Calculated properties

InAl2NAs2 in P3m1 ((0001) in-plane biaxial strain of -1.5%) was studied in LDA, where its V/N equals 19.3 Å^3/atom.

ZrCuSiAs-type LaZnAsO in P4/nmm was studied in vdW-DF-C09, where its theoretical smallest valence-to-conduction band gap at the same k-point equals 0.649 eV. In experiments on it, the band gap is 1.5 eV (tetragonal ZrCuSiAs-type, quoted from earlier work).

LiCaCl3 in R3c was studied in HSE06, where its theoretical electronic band gap equals 7.15 eV.

HfPt2Au in I4/mmm was studied in PBEsol, where its V/N equals 16.4 Å^3/atom.

Sc2FeRuIn2 in Amm2 was studied in r2SCAN (remark: without LO-TO splitting), where its top zone-centre optical mode equals 282 1/cm.

Within PBEsol, MgLa2HfO6 in R-3 is found to have a ΔH_f of -3.46 eV/atom.

Within PET-MAD-S 1.6 (machine-learned potential), wurtzite CdTe in P63mc is found to have a V/N of 35.2 Å^3/atom. Experiment gives CdTe (F-43m) a volume of 34.01 Å³/atom (diffraction).

Within MACE-MPA-0 (machine-learned potential), In4AlGaAs4Sb2 in P1 is found to have a ΔH_f of -0.22 eV/atom.

Within mBEEF, SrPdSi3 in I4mm is found to have a V/N of 18.4 Å^3/atom.

CdZn3S2Se2 in Amm2 was studied in HSE06, where its V/N equals 22.9 Å^3/atom.

PdNi2Ge4 in R-3m (+3% biaxial strain in the (0001) plane) was studied in PET-OMat-S (machine-learned potential), where its minimum optical phonon frequency ω_min at the Γ point (imaginary modes negative) equals 64.72 1/cm.

Within HSE06, BaTiF6 in Cmme (on the lattice of BaZrF6) is found to have a minimum optical phonon frequency ω_min at the Γ point (imaginary modes negative) of -216.3 1/cm.